{"formula": "ZnGa2GeO6", "sg": "R3, No. 146", "xc": "HSE06", "heat of formation [eV per atom]": -1.81}
{"formula": "In3Al2N4Sb", "sg": "R3m", "case": "at 3 GPa", "xc": "PET-MAD-S 1.6 (machine-learned potential)", "V/N [A^3/atom]": 16.0}
{"formula": "Mg2CuGaSe4", "sg": "I-4, No. 82", "case": "at 6 GPa", "xc": "HSE06", "lattice constant a [angstrom]": 5.626, "c lattice constant [angstrom]": 11.20, "theoretical density [g cm⁻³]": 4.663, "average nearest-neighbor distance [angstrom]": 2.402}
{"formula": "AgSO4", "sg": "I-4, No. 82", "xc": "MACE-MPA-0 (machine-learned potential)", "remark": "doubtful: it relaxed to a cell whose proportions differ from the given one's by over 8%", "V/N [A^3/atom]": 15.8}
{"formula": "CrBr2", "sg": "C2/m, No. 12", "xc": "LDA", "V/N [A^3/atom]": 24.1}
{"formula": "Rh5Ni2", "sg": "I4/mmm", "case": "at 2 GPa", "xc": "PBEsol+DMFT", "largest paramagnetic-state d-shell local moment at long times [μ_B]": 0.271, "maximum short-time (τ = 0) d-shell moment [μ_B]": 1.318, "mass enhancement m*/m": 1.501}
{"formula": "CH7N7O4", "sg": "Pc", "case": "-3% biaxial strain in the (001) plane", "experimental value": "unstrained CH7N7O4 (Pc): volume 9.59 Å³/atom (293 K, diffraction)", "xc": "r2SCAN+D3(BJ)", "V/N [A^3/atom]": 8.7}
{"formula": "InAlNSb", "sg": "P21/m, No. 11", "xc": "AM05", "DOS within ~0.2 eV of EF [states/eV per atom]": 0.185}
{"formula": "InSbSeTe2", "sg": "R3m, No. 160", "xc": "rev-vdW-DF2", "ΔE relative to the R-3m ordered structure (33% unlike pairs) [meV/atom]": -4.405}
{"formula": "Ti2Nb2B3", "sg": "R-3m, No. 166", "xc": "MACE-MPA-0 (machine-learned potential)", "lowest ω_opt(Γ) (< 0 if imaginary) [1/cm]": 72.07}
{"formula": "PdSn3", "sg": "Cmce", "case": "+1% biaxial strain in the (001) plane", "experimental value": "unstrained PdSn3 (Cmce): volume 22.45 Å³/atom (diffraction)", "xc": "r2SCAN", "V/N [A^3/atom]": 23.3}
{"formula": "eta-AuSn4", "sg": "Ccce, No. 68", "experimental value": "AuSn4 (Aea2): volume 24.84 Å³/atom (diffraction)", "xc": "PBEsol", "V/N [A^3/atom]": 24.9}